Formula & Space group & Case & Functional & Remark & ω_max(Γ) [cm-1] & measured \\
\hline
CuPt-ordered Ga0.5Al0.5As & R3m, No. 160 & - & PBE & without LO-TO splitting & 352 & - \\
Sr3HfTi2O9 & Cmmm, No. 65 & - & MACE-MPA-0 (machine-learned potential) & without LO-TO splitting & 822 & - \\
AlB2-type titanium diboride & - & under 12 GPa & CHGNet 0.3.0 (machine-learned potential) & without LO-TO splitting & 636 & - \\
epsilon-InSe & P-6m2 & - & LDA & without LO-TO splitting & 235 & highest zone-centre phonon = 226 cm⁻¹ (Raman scattering) \\
Li2TaPO6 & P4/m, No. 83 & - & PET-OMat-S (machine-learned potential) & without LO-TO splitting & 925 & - \\
TiCo & Pm-3m, No. 221 & (001) in-plane biaxial strain of -0.75% & MEAM (force field) & without LO-TO splitting & 309 & - \\
ordered Sc0.5Ga0.5N & R-3m, No. 166 & - & LDA & without LO-TO splitting & 653 & - \\
ZrSnS4 & - & sheet, uniaxial strain of +2.4% in the sheet plane, transverse to the shortest primitive vector, no Poisson relaxation & rev-vdW-DF2 & without LO-TO splitting & 332 & - \\
Li2NbBiSe6 & R-3, No. 148 & - & MACE-MPA-0 (machine-learned potential) & without LO-TO splitting & 249 & - \\
BaTi2HfO6 & P4/mmm, No. 123 & - & SevenNet-0 (machine-learned potential) & without LO-TO splitting & 799 & - \\
zinc-blende ZnS & F-43m, No. 216 & - & LDA & without LO-TO splitting & 299 & highest zone-centre phonon = 277 cm⁻¹ (Raman scattering at room temperature) \\
ordered Si0.5Ge0.5 & Pm, No. 6 & -1% [001] uniaxial strain & GFN1-xTB (tight binding) & without LO-TO splitting & 435 & Si0.5Ge0.5 (diamond-type random alloy, Fd-3m): highest zone-centre phonon = 490 cm⁻¹ (film, 300 K, Raman scattering) \\
ordered Sn0.75Si0.25O2 & C2/m, No. 12 & - & PBE & without LO-TO splitting & 749 & - \\
Ca2LuTaO6 & P4/mmm, No. 123 & - & PBE & without LO-TO splitting & 820 & - \\
ScYN2 & P4/mmm & - & LDA & without LO-TO splitting & 535 & - \\
Pb2ZrRuO6 & Amm2 & - & SevenNet-l3i5 (machine-learned potential) & without LO-TO splitting & 712 & - \\
wurtzite InP & P63mc & +1.6% uniaxial strain along [1-100], other dimensions held & Vashishta (force field) & without LO-TO splitting & 350 & unstrained InP (zincblende, F-43m): highest zone-centre phonon = 308.2 cm⁻¹ (4.2 K, quoted from earlier work) \\
zinc-blende GaAs & F-43m & +2% uniaxial strain along [111] & vdW-DF-cx & without LO-TO splitting & 259 & unstrained GaAs (F-43m): highest zone-centre phonon = 269.1 cm⁻¹ (polycrystal, 295 K, micro-Raman) \\
ordered In0.2Ga0.8As & R3m, No. 160 & - & GFN1-xTB (tight binding) & without LO-TO splitting & 256 & - \\
ordered Ga0.5Al0.5P & P3m1, No. 156 & -2% [11-20] uniaxial strain & r2SCAN & without LO-TO splitting & 447 & - \\
TaCr5N6 & C2/m, No. 12 & - & MACE-MPA-0 (machine-learned potential) & without LO-TO splitting & 498 & - \\
GeI2 (germanium(II) iodide) & - & sheet, in the SnI2 lattice & PET-MAD-S 1.6 (machine-learned potential) & without LO-TO splitting & 159 & - \\
ordered In0.5Ga0.5Sb & P3m1, No. 156 & -3% [1-100] uniaxial strain & PET-OMAD-S (machine-learned potential) & without LO-TO splitting & 204 & - \\
ordered Sn0.5Ge0.5O2 & I-4m2, No. 119 & -1.2% [001] uniaxial strain & PBE+D3(BJ) & without LO-TO splitting & 750 & - \\